ordered Mg₀.₆Zn₀.₄ (#71), (100) face, 6.6-Å-thick slab; r2SCAN (remark: doubtful); average DOS within approximately ±0.2 eV of the Fermi level 0.419 states/eV per atom
Ba₄Zr₃O₁₀ (#139), phosphorus dopant on an oxygen site (P_O) (site 3 of 4), substituted fraction x = 1/20; MS0 (remark: doubtful); net spin magnetisation per cell 0.334 μ_B; maximum site-projected spin moment 0.123 μ_B
Au₄Zn₃In (#123), neutral zinc-on-gold antisite (Zn_Au), supercell size: 32 atoms, reference: pure elements; r2SCAN; energy of formation 0.36 eV
Ir₅Pt (#123), (110) face, 3.8-Å-thick slab; HSE06 (remark: doubtful: it includes the strain energy of another functional's geometry); surface energy per unit area 3.07 J m-2
lithium scandium tetrafluoride (#88), (001) face, 12.5-Å-thick slab; PBEsol; electron affinity 3.09 eV
Sc₃Sb₂Te (#12); r2SCAN; length of lattice vector a 7.201 angstrom; cell length b 12.50 angstrom; c-axis length 4.160 angstrom
Ti₆N (#162); HSE06; average DOS within approximately ±0.4 eV of the Fermi level 0.479 states/eV per atom
CaCu₂O₃ (#59), rhodium dopant on a copper site (Rh_Cu), 12.5% Rh substitution; PBEsol; average DOS within approximately ±0.4 eV of the Fermi level 0.436 states/eV per atom
Sc₂AlInN₄ (#6); r2SCAN; aggregate shear-wave velocity VS 3.537 km/s; Debye temperature from elastic wave velocities 495.2 K
RuNiCu₂Al₄ (#38), zinc dopant on an aluminum site (Zn_Al) (site 1 of 2), substituted fraction x = 1/16; optB88-vdW; average DOS within approximately ±0.4 eV of the Fermi level 0.310 states/eV per atom
tetragonal perovskite potassium manganese fluoride (#140); HISS; calculated largest gap near EF 6.340 eV; calculated electronic gap between occupied and empty levels 6.340 eV; maximum site-projected spin moment 4.460 μ_B; vs experimental value: KMnF3 (Pnma): ordered moment = 4.8 μB (for Mn, 10 K, neutron powder diffraction)
PtCuAl, (110) film, about 8 Å thick, with Ni for the outermost Cu; LDA; WF 4.98 eV